Computed values

Calculations on platinum germanide (Pt2Ge) [I4/mmm, #139] with r²SCAN yield a total magnetic moment per atom of 0.0 μB/atom.

With HSE, we obtain for magnesium scandium oxide (MgSc2O4) [Fd-3m, #227] a calculated band gap of 5.7 eV.

Calculations on strontium zirconium telluride (SrZr4Te8) [C2/m, #12] with r²SCAN+rVV10 yield a calculated band gap of 0.0 eV.

With r²SCAN+rVV10, we obtain for ordered AgInTe1.5S0.5 [C2, #5] a modulus of rigidity of 14 GPa and a modulus of elasticity of 37 GPa.

With r²SCAN, we obtain for Hf3ZrO8 [P1] a modulus of rigidity of 115 GPa and a modulus of elasticity of 294 GPa.

With derived from AMSET without the carriers' screening of phonons (r²SCAN's bands fitted to HSE06's, with spin-orbit coupling), and from the phonons' Boltzmann equation (r²SCAN+rVV10), we obtain for CsGaS2-mC16 [C2/c] a maximum p-type thermoelectric figure of merit at 600 K (κ_L scaled from 300 K) of 0.137.

Calculations on Y3GaS6 [Cmc21] (temperature: 900, carriers: electrons, doping: 19) with r²SCAN's bands with HSE06's correction to the gap (with spin-orbit coupling) yield a calculated band gap including spin-orbit coupling of 3.06 eV. As measured, Y3GaS6 (Cmc21) has a band gap of 2.88 eV (powder, optical absorption edge).

With r²SCAN, we obtain for Mo2O3 (dimolybdenum trioxide) [C2/m, #12] a crystal density of 7.30 g cm⁻³, a formation energy with respect to competing phases of 126 meV per atom, a crystal binding energy relative to isolated atoms of 5.73 eV atom⁻¹ and a density of states at the Fermi energy of 0.23 per eV per atom.

With r²SCAN, we obtain for the (001) face of titanium molybdenum nitride (TiMoN2) [Pmmn, #59] a surface energy γ of 2.2 J/m^2.

With r²SCAN, we obtain for Y4Ga3Sn [Imm2] a crystal density of 5.72 g cm⁻³, a formation energy with respect to competing phases of 20 meV per atom, a crystal binding energy relative to isolated atoms of 4.31 eV atom⁻¹ and a density of states at the Fermi energy of 0.52 per eV per atom.

With the Boltzmann equation for a metal (on r²SCAN's electron-phonon coupling, with PBEsol's spin-orbit correction), we obtain for RhAuBi2 intermetallic [P-3m1, #164] a conduction-electron mean free path at room temperature calculated with r2SCAN plus any correction for spin-orbit interaction of 4.9 nm, a phonon-limited electrical resistivity at room temperature (r2SCAN, including any spin-orbit correction) of 26.76 μΩ·cm, a ρ(300 K) for 8 nm × 8 nm wire (r2SCAN, SOC-corrected where applicable) of 34.2 μΩ·cm, an electron momentum relaxation time at room temperature (Drude model) of 6.6 fs, a r2SCAN electrical resistivity anisotropy ratio (max/min, including any SOC correction) of 1.99 and a minimum over directions of the phonon-limited resistivity ρ at room temperature (r2SCAN, with SOC correction if any) of 22.33 μΩ·cm.

With r²SCAN, we obtain for CaGe2O5 [Pbam] a crystal density of 5.08 g cm⁻³, a formation energy with respect to competing phases of -12 meV per atom and a crystal binding energy relative to isolated atoms of 5.29 eV atom⁻¹. In experiments on CaGe2O5 (phase not stated), the density is 4.86 g/cm³.

Calculations on the (021) face of CaAuIn2 intermetallic [Cmcm, #63] with r²SCAN+rVV10 yield a work function φ of 3.6 eV.

Calculations on titanium tin oxide (TiSn3O8) [Immm, #71] with r²SCAN with the gap of HSE06, with independent particles yield an extinction coefficient κ of the film at a wavelength of 248 nm of 0.38 and a film refractive index at 248 nm of 2.89.

Calculations on yttrium zirconium nitride (Y2ZrN3) [P-3m1, #164] with r²SCAN yield a crystal density of 6.33 g cm⁻³, a formation energy with respect to competing phases of 6 meV per atom, a crystal binding energy relative to isolated atoms of 6.69 eV atom⁻¹ and a density of states at the Fermi energy of 0.18 per eV per atom.

Calculations on LaPt2B2C [I4/mmm] with r²SCAN+rVV10 yield a total magnetic moment per atom of 0.0 μB/atom.